At the r2SCAN-L level, trigonal BaInAlGe2 (P3m1) shows a mean atomic volume of 26.7 Å^3/atom.
According to r²SCAN, rhombohedral Pb2CdSnSe4 (R-3m) has a mean atomic volume of 27.2 Å^3/atom.
According to r²SCAN, orthorhombic HfGe2 (Cmcm) (uniaxial strain ∥ [001]: -1%) has a mean atomic volume of 17.7 Å^3/atom. Experiment gives unstrained HfGe2 (Cmcm) a volume of 18.03 Å³/atom (diffraction).
At the HSE06 level, cubic Y3InN (Pm-3m) (biaxial ε∥ = +1.5%, (001) plane) shows a mean atomic volume of 22.7 Å^3/atom.